Calculated properties

PbSiBiSb in #160 | LDA | atomic volume 30.2 Å3/atom
ZrTi$_{2}$N$_{3}$ in #71, -3% isotropic strain within the (001) plane | MACE-MPA-0 (machine-learned potential) | atomic volume 10.2 Å3/atom
Ge$_{3}$Si$_{3}$N$_{8}$ in #44, -2.25% isotropic strain within the (001) plane | PBEsol | a 5.524 Å | cell length b 5.547 Å | unit-cell edge length c 8.158 Å | ρ 5.503 g/cc | average nearest-neighbour interatomic distance 1.844 Å | d$_{min}$(Ge–first shell) 1.846 Å
PtCu$_{3}$ in #221, 5 GPa | PBEsol | calculated energy gap 0.00 eV [experiment: PtCu3 (ordered L1_2, Pm-3m) at ambient pressure: band gap 0 eV (metallic, no gap)]
GeSc2Se2Te2 in R3m | rVV10 | atomic volume 27.4 Å3/atom
MgCd$_{2}$ZnO$_{4}$ in #38 | MACE-MPA-0 (machine-learned potential) (remark: without LO-TO splitting) | highest-frequency Γ mode without LO–TO splitting 486 cm⁻¹
Rh$_{2}$AuAg in #10 | revPBE | density of states N(E) averaged over approximately E$_{F}$ ± 0.2 eV 1.519 states/eV per atom | mean magnitude of the group velocity on the Fermi surface 2.918 10⁵ m/s
Si$_{5}$GeN$_{8}$ in #9, uniaxial strain ∥ [100]: -2.4% | PBEsol | electron band mass 0.51 m_0
NbAl in Cmmm | PBEsol | atomic volume 16.4 Å3/atom
ZrReS$_{4}$ in #187, -0.5% isotropic strain within the (0001) plane | PBE+D3(BJ) | atomic volume 19.2 Å3/atom
InAlAsP in #6 | SevenNet-0 (machine-learned potential) | atomic volume 24.7 Å3/atom
MoIr$_{9}$ in #187 | GFN1-xTB (tight binding) | atomic volume 15.7 Å3/atom
cubic CsO4Cl in F-43m, +3.6% biaxial strain in the (111) plane | GW (G0W0 from PBE) | calculated minimum direct band gap 8.432 eV
Hf$_{3}$ZrSe$_{3}$STe$_{4}$ in #8, under uniaxial strain of +1.6% in the [010] direction, other dimensions fixed | PBE+D3(BJ) | average nearest-neighbour interatomic distance 2.704 Å | d$_{min}$(S–first shell) 2.516 Å | longest S–X distance (X = first-shell neighbor) 2.558 Å
BeCdNCl in P3m1 | PBEsol (remark: without LO-TO splitting) | highest-frequency Γ mode without LO–TO splitting 1096 cm⁻¹
L12 Pd$_{3}$Fe in #221 | r2SCAN | density of states N(E) averaged over approximately E$_{F}$ ± 0.2 eV 0.618 states/eV per atom | mean magnitude of the group velocity on the Fermi surface 3.874 10⁵ m/s | spin polarization near the Fermi level -48.46 % | largest local spin magnetic moment μ$_{spin}$ 3.505 Bohr magnetons [experiment: ordered moment 3 μB (for Fe, neutron diffraction)]